Calculated properties

formula  space group  functional  remark  result  observed
Nb4CoNi5Al2  Amm2  MACE-MPA-0 (machine-learned potential)  -  Voigt–Reuss–Hill shear modulus 74.06 GPa; E$_{VRH}$ 195.2 GPa; maximum phonon frequency at Γ (simulation cell) 392.9 cm-1; polycrystalline Poisson's ratio ν (Hill average) 0.318; aggregate compressional wave velocity V$_{P}$ 5.905 km/s; polycrystalline transverse sound velocity 3.049 km/s  -
TaV4Mo5  P4/mmm  PET-MAD-S 1.6 (machine-learned potential)  -  Voigt–Reuss–Hill shear modulus 64.76 GPa; E$_{VRH}$ 172.8 GPa; C$_{11}$ 296.6 GPa; C$_{12}$ 110.8 GPa; C$_{13}$ 113.1 GPa; C$_{33}$ 295.6 GPa  -
tetragonal Hf$_{2}$Ta$_{4}$NbC$_{7}$  I4mm, #107  PET-MAD-S 1.6 (machine-learned potential)  -  Voigt–Reuss–Hill shear modulus 154.1 GPa; E$_{VRH}$ 382.4 GPa; C$_{11}$ 448.9 GPa; C$_{12}$ 218.8 GPa; C$_{13}$ 71.38 GPa; C$_{33}$ 589.4 GPa  -
rock-salt GeSe  Fm-3m  DFT-LDA  -  Voigt–Reuss–Hill shear modulus 53.79 GPa; E$_{VRH}$ 129.7 GPa; C$_{11}$ 205.8 GPa; C$_{12}$ 7.29 GPa; C$_{44}$ 34.79 GPa; polycrystalline Poisson's ratio ν (Hill average) 0.206  -
monoclinic Ti$_{3}$Pt$_{5}$Ag$_{4}$  Cm, #8  PET-OMat-S (machine-learned potential)  -  Voigt–Reuss–Hill shear modulus 30.80 GPa; E$_{VRH}$ 84.57 GPa; maximum phonon frequency at Γ (simulation cell) 244.4 cm-1; excess enthalpy over a mechanical mixture of Cmmm Pt$_{2}$Ag and Cmmm Ti$_{2}$Ag -381.9 meV per atom; polycrystalline Poisson's ratio ν (Hill average) 0.373; aggregate compressional wave velocity V$_{P}$ 3.420 km/s  -
orthorhombic Ga$_{2}$Al$_{2}$PSb$_{3}$  Pmm2, #25  GAM  -  Voigt–Reuss–Hill shear modulus 33.42 GPa; E$_{VRH}$ 81.44 GPa; maximum phonon frequency at Γ (simulation cell) 385.2 cm-1; polycrystalline Poisson's ratio ν (Hill average) 0.218; empirical-model Hv 5.047 GPa; aggregate compressional wave velocity V$_{P}$ 4.623 km/s  -
Fr5BrClI3  Cm  PET-MAD-S 1.6 (machine-learned potential)  -  Voigt–Reuss–Hill shear modulus 3.89 GPa; E$_{VRH}$ 10.21 GPa; maximum phonon frequency at Γ (simulation cell) 77.49 cm-1; polycrystalline Poisson's ratio ν (Hill average) 0.312; aggregate compressional wave velocity V$_{P}$ 1.713 km/s; polycrystalline transverse sound velocity 0.896 km/s  -
ZnSe  Cmc21  Stillinger-Weber (force field)  -  Voigt–Reuss–Hill shear modulus 27.03 GPa; E$_{VRH}$ 70.91 GPa; polycrystalline Poisson's ratio ν (Hill average) 0.311; aggregate compressional wave velocity V$_{P}$ 4.331 km/s; polycrystalline transverse sound velocity 2.266 km/s; θ$_{D}$ from the mean sound velocity 266.3 K  ZnSe (F-43m): shear modulus 28.5 GPa (polycrystal), Young's modulus 70.3 GPa, Poisson's ratio 0.28 (polycrystal, CVD), longitudinal speed of sound 4.27 km/s (298 K), transverse speed of sound 2.46 km/s, Debye temperature 273 K (from elastic constants, from measured elastic constants)
tetragonal Mg$_{3}$AuZn$_{2}$  P4/mmm, #123  PET-OMat-S (machine-learned potential)  -  Voigt–Reuss–Hill shear modulus 21.79 GPa; E$_{VRH}$ 58.22 GPa; C$_{11}$ 69.44 GPa; C$_{12}$ 54.91 GPa; C$_{13}$ 53.15 GPa; C$_{33}$ 70.79 GPa  -
monoclinic Al$_{3}$In$_{2}$As$_{2}$Sb$_{3}$  Cm, #8  PET-MAD-S 1.6+D3(BJ) (machine-learned potential)  -  Voigt–Reuss–Hill shear modulus 26.40 GPa; E$_{VRH}$ 68.12 GPa; maximum phonon frequency at Γ (simulation cell) 345.3 cm-1; excess enthalpy over a mechanical mixture of Cm In$_{5}$As$_{2}$Sb$_{3}$ and Cm Al$_{5}$As$_{2}$Sb$_{3}$ 4.993 meV per atom; polycrystalline Poisson's ratio ν (Hill average) 0.290; empirical-model Hv 3.987 GPa  -
monoclinic ScBiSe$_{3}$  Cm, #8  SevenNet-0+D3(BJ) (machine-learned potential)  -  Voigt–Reuss–Hill shear modulus 13.33 GPa; E$_{VRH}$ 34.99 GPa; C$_{11}$ 68.66 GPa; C$_{12}$ 25.69 GPa; C$_{13}$ 18.34 GPa; C$_{33}$ 35.45 GPa  -
tetragonal Ag$_{2}$Cu$_{3}$  P4/nmm, #129  EAM (force field)  doubtful: it relaxed to a cell whose proportions differ from the given one's by over 8%  Voigt–Reuss–Hill shear modulus 32.63 GPa; E$_{VRH}$ 90.01 GPa; C$_{11}$ 196.3 GPa; C$_{12}$ 85.36 GPa; C$_{13}$ 120.1 GPa; C$_{33}$ 119.6 GPa  -